orthorhombic FeOsAl4 (Pmc2_1)
functional: r2SCAN+rVV10
net magnetic moment μ: 0.2 μB/atom

full-Heusler MnFe2Ge(110) slab, 7.9 Å film
functional: DFT-LDA
remark: doubtful
net magnetic moment μ: 0.5 μB/atom

MnAl2Ge, film, in (001) orientation,, about 8 Å thick (on the ordered crystal's own axes), with Ga for the outermost Al
functional: HSE
net magnetic moment μ: 0.8 μB/atom

Rh4NiZn (C2/m), (010) surface, 3.9 Å film
functional: r²SCAN
net magnetic moment μ: 0.7 μB/atom

hexagonal Co3PtNi3(0001) slab (P6_3/m), 8.2 Å film
functional: r²SCAN
net magnetic moment μ: 1.2 μB/atom

monoclinic EuSnF7(100) slab (P2_1), 11.8 Å film
functional: SOGGA
net magnetic moment μ: 0.7 μB/atom

trigonal CeAl2Ge2(11-20) slab (P-3m1), 8.5 Å film
functional: GGA-PBEsol
remark: doubtful
net magnetic moment μ: 0.2 μB/atom

orthorhombic CoPt6Ni5 (Cmmm)
functional: r²SCAN
net magnetic moment μ: 0.8 μB/atom

monoclinic MnAuO3(100) slab (P2_1/m), 13.3 Å film
functional: HSE
remark: not the ground state
net magnetic moment μ: 0.7 μB/atom

CrTaC2 (P4/mmm), (110) surface, 8.6 Å film
functional: v2-sregTM
remark: doubtful
net magnetic moment μ: 0.5 μB/atom

monoclinic Pd2NiF8(100) slab (C2/m), 13.4 Å film
functional: HISS
remark: not the ground state; doubtful
net magnetic moment μ: 0.2 μB/atom

RbNiBr3 (P63/mmc), (11-20) surface, 10.9 Å film
functional: r2SCAN+rVV10
remark: not the ground state
net magnetic moment μ: 0.4 μB/atom

orthorhombic Ti6Co5Cu (Immm)
functional: r²SCAN
net magnetic moment μ: 0.3 μB/atom

rhombohedral Ca2MnI6 (R-3)
functional: rVV10
net magnetic moment μ: 0.6 μB/atom

RuZn3, (100) film, about 7 Å thick, with Cd for the outermost Zn
functional: HSE
net magnetic moment μ: 0.2 μB/atom

monoclinic MnFeS3 (P2_1/m)
functional: HSE
net magnetic moment μ: 1.0 μB/atom

PdNi, film, in (11-20) orientation,, about 8 Å thick, with Fe for the outermost Pd
functional: HSE
net magnetic moment μ: 1.1 μB/atom

tetragonal FePt4 (I4/m)
functional: TASK
net magnetic moment μ: 1.0 μB/atom

TiW2Mn, film, in (110) orientation,, about 9 Å thick, with Hf for the outermost Ti
functional: r²SCAN
net magnetic moment μ: 0.4 μB/atom

orthorhombic CoTeO3 (cobalt tellurite) (Pnma), (001) face, 10.5 Å film
functional: GGA-PBEsol
remark: not the ground state
net magnetic moment μ: 0.6 μB/atom

tetragonal Sr2IrNiO6(100) slab (I4/m), 10.9 Å film
functional: r2SCAN+rVV10
net magnetic moment μ: 0.3 μB/atom

monoclinic VGe2O6 (C2/c)
functional: GGA-PBEsol
net magnetic moment μ: 0.1 μB/atom

tetragonal Ni2Pd4AgBi (P4/mmm)
functional: r2SCAN+rVV10
net magnetic moment μ: 0.2 μB/atom

CsHg2GaSe4, (001) film, about 9 Å thick (on the ordered crystal's own axes), with Cu for the outermost Hg
functional: GGA-PBEsol
net magnetic moment μ: 0.1 μB/atom

tetragonal Sc5CoNi4(110) slab (P4/mmm), 4.4 Å film
functional: r²SCAN
net magnetic moment μ: 0.0 μB/atom

Co6CuAg (Pmm2)
functional: HSE12
net magnetic moment μ: 1.6 μB/atom

tetragonal TaCo6Ga (P4/mmm)
functional: AM05
net magnetic moment μ: 0.7 μB/atom

tetragonal Rb2RuCl4Br2 (I4/mmm)
functional: DFT-LDA
net magnetic moment μ: 0.2 μB/atom

hexagonal Fe3GeTe2 (FGT) (P6_3/mmc)
functional: rVV10
net magnetic moment μ: 1.1 μB/atom
measured: saturation moment per atom = 0.7391 μB (2 K, vibrating-sample magnetometry)

monoclinic MnGa2O4 (manganese gallate) (C2/m), (110) face, 11.5 Å film
functional: N12
remark: not the ground state
net magnetic moment μ: 0.7 μB/atom

tetragonal RhPtNi2(110) slab (P4mm), 5.7 Å film
functional: vdW-DF2
net magnetic moment μ: 0.5 μB/atom

trigonal LaMnSbO6 (P312)
functional: r2SCAN+rVV10
net magnetic moment μ: 0.3 μB/atom